Calculated properties

Cr₂WRh₉ intermetallic (space group P3̄m1) | DFT (PBEsol) | magnetic moment per atom 0.2 μB/atom
Mo₂GaC (molybdenum gallium carbide) (space group C2/m) | PET-OMat-S (machine-learned potential) | heat of formation -0.1 eV atom⁻¹
V₂TiMoSi₄ (vanadium titanium molybdenum silicide) (space group Pmm2) | SOGGA | heat of formation -0.5 eV atom⁻¹
BiNbO₄ (bismuth niobium oxide) (space group I4₁/a) | SevenNet-0 (machine-learned potential) | average volume per atom 14 A^3/atom [experiment: BiNbO4 (P-1): volume 13.55 Å³/atom (diffraction)]
In₃Bi₂ intermetallic (space group P3̄m1) | HSE03 | average DOS within approximately ±0.2 eV of the Fermi level 0.349 states/eV per atom
InGa₃NP₂As (space group Pmm2), -1.5% biaxial strain in the (001) plane | GW (G0W0 from r²SCAN) | calculated minimum direct band gap 0.633 eV
PdAlSn intermetallic (space group F4̄3m) | rev-vdW-DF2 | average DOS within approximately ±0.2 eV of the Fermi level 0.341 states/eV per atom | average Fermi velocity 9.801 10⁵ m/s | polycrystalline shear modulus in the Voigt-Reuss-Hill approximation 29.53 GPa | E_Hill 80.29 GPa | stiffness matrix element C11 129.8 GPa | stiffness matrix element C12 78.16 GPa
LiYPdSi (lithium yttrium palladium silicide) (space group F4̄3m) | DFT (PBEsol) | lowest zone-center optical phonon frequency (negative if imaginary) 160.6 1/cm | n_e − n_o 0.000